DFT results

Compound; Symmetry; measured; Functional; r2SCAN+U Reuss bulk modulus B_R at room temperature [GPa]
ZnNi9O10 (zinc nickel oxide); P-1; -; r2SCAN+U, Reuss's bound at 300 K; 200.5
Mg7NiO8 (magnesium nickel oxide); P4/mmm; -; r2SCAN+U, Reuss's bound at 300 K; 163.0
Ni2GeO4; Fd-3m; bulk modulus 203 GPa; r2SCAN+U, Reuss's bound at 300 K; 200.2
Cu3MgV4O14; P1; -; r2SCAN+U+rVV10, Reuss's bound at 300 K; 57.1
La2NiTiO6; P21/c; -; r2SCAN+U, Reuss's bound at 300 K; 160.2
CuMnO2; C2/m; bulk modulus 116 GPa (monoclinic distorted delafossite, powder, synchrotron XRD in diamond anvil cell); r2SCAN+U, Reuss's bound at 300 K; 105.3
MgVO3 (magnesium vanadium oxide); Cmcm; -; r2SCAN+U, Reuss's bound at 300 K; 116.5